DFT results

Sb substituting for Os in Cs2K2OsO4 [C2/m] (1 in 4) was studied in SCAN+rVV10, where its net magnetic moment of the simulation cell (spin only) equals 7 μ_B and its maximum local spin moment equals 1.306 μ_B. Within vdW-DF3-opt2, W [Im-3m] is found to have a polycrystalline Poisson's ratio ν (Hill average) of 0.307, a polycrystalline longitudinal sound velocity of 5.094 km/s, a polycrystalline transverse sound velocity of 2.690 km/s and a Debye temperature from elastic constants of 356.2 K. Experimentally, it has a Poisson's ratio of 0.28 (polycrystal, 295 K), a longitudinal speed of sound of 5410 m/s, a transverse speed of sound of 2890 m/s, or 2.89 km/s (298 K, annealed) and a Debye temperature of 383 K (calorimetric, low-temperature limit). The point defect Pb_Sn in MgAg₂SnSe₄ [I4̄, #82] (sublattice concentration 1/4) was studied in PBEsol, where its ΔE_sub equals 0.79 eV. Within HSE06, a (001)-oriented surface of Zr₃Au₂Zn₄ [C2/m, #12] (thickness t = 14.0 Å) (remark: doubtful: it includes the strain energy of another functional's geometry) is found to have a surface energy per unit area of 1.41 J/m2. Within HSE06, the point defect Mg_Ag in Au₄Ag [I4/mmm, #139] (sublattice concentration 1/5) (remark: doubtful) is found to have a ΔE_sub of -1.26 eV. Y₃Ag₃Si₂Ge [P31m, #157] was studied in LDA, where its density of states within about 0.4 eV of the Fermi energy equals 0.204 states/eV per atom. The point defect Ba_La (6-fold site) in La₃Al₄Si₆ [P3̄m1, #164] (sublattice concentration 1/12) was studied in HSEsol, where its density of states within about 0.4 eV of the Fermi energy equals 0.271 states/eV per atom. Within HSE06, the point defect Zn_Hg (next to 1 Se and 3 Te) in Cd₃Hg₃SeTe₅ [P3m1, #156] (11.1% Zn doping) is found to have a calculated largest Eg near the Fermi energy of 0.399 eV and a calculated HOMO-LUMO energy gap ΔEHL of 0.399 eV. The point defect I_Te in Sc₅Si₂Te [Fmmm, #69] (sublattice concentration 1/4) was studied in r2SCAN+SOC, where its density of states within about 0.4 eV of the Fermi energy equals 1.133 states/eV per atom. Within EAM (force field), a (101̄0)-oriented surface of ZrAu₂Al [P6₃/mmc, #194] (thickness t = 7.6 Å) is found to have a surface energy per unit area of 1.21 J/m2. Y4Cu2ZnGa [R-3m] was studied in r²SCAN, where its density of states within about 0.4 eV of the Fermi energy equals 0.706 states/eV per atom. Within r2SCAN+SOC, a (001)-oriented surface of Nb₂W [I4/mmm, #139] (thickness t = 19.4 Å) is found to have a density of states within about 0.2 eV of the Fermi energy of 0.968 states/eV per atom. Within PET-MAD-S 1.6 (machine-learned potential), the (110) surface of Nb8Rh [I4/mmm] (20.5 Å film) is found to have a surface energy per unit area of 2.57 J/m2. Sr₂LaFe₃O₉ [P3̄m1, #164] was studied in r²SCAN, where its density of states within about 0.4 eV of the Fermi energy equals 0.213 states/eV per atom, its electron spin polarization in an energy window around EF equals -10.59 % and its maximum local spin moment equals 3.410 μ_B. In experiments on Sr2LaFe3O9 (P-3c1), the ordered moment is 3.28 μB (for Fe, 5 K, neutron powder diffraction). Within PBEsol, a (010)-oriented surface of Cs₂NaVO₄ [P2₁/m, #11] (thickness t = 12.3 Å) is found to have an electron affinity χ of 1.51 eV. A two-dimensional structure of Ca₃Cu₂O₄Br₂ [I4/mmm, #139] (2-layer stack) was studied in LDA, where its density of states within about 0.2 eV of the Fermi energy equals 0.148 states/eV per atom. The (11-20) surface of MgHgZn2S4 [R3m] (9.8 Å film) was studied in HSEsol, where its calculated energy band gap equals 2.64 eV. A two-dimensional structure of Mo₂Se₃Te was studied in HSEsol (remark: doubtful), where its electron affinity χ equals 4.12 eV. Within HSE06, a (101̄0)-oriented surface of Zr₂Ni₄InGa [P3̄m1, #164] (thickness t = 10.8 Å) is found to have a calculated energy band gap of 0.00 eV. A (0001)-oriented surface of Zr₃N₂ [R3̄c, #167] (thickness t = 5.2 Å) was studied in r²SCAN, where its electron work function equals 4.55 eV. Within HSE06, Co2MgSi [Immm] is found to have a polycrystalline Poisson's ratio ν (Hill average) of 0.218, a polycrystalline longitudinal sound velocity of 7.595 km/s, a polycrystalline transverse sound velocity of 4.560 km/s and a Debye temperature from elastic constants of 674.0 K. Within LDA, P substituting for O (site 2 of 2) in Pb3O4 [P42/mbc] (1 in 16) is found to have a net magnetic moment of the simulation cell (spin only) of 0.999 μ_B and a maximum local spin moment of 0.278 μ_B. Within PBEsol, a slab cut parallel to the (101̄0) plane of WTi₂O₆ (approximately 13 Å thick, indexed in the ordered unit cell, with Nb on the outermost Ti sites) is found to have a density of states within about 0.2 eV of the Fermi energy of 0.528 states/eV per atom. Within r²SCAN, the (11-20) surface of La2Pt3PdSn2 [P3m1] (6.9 Å film) is found to have a density of states within about 0.2 eV of the Fermi energy of 0.579 states/eV per atom.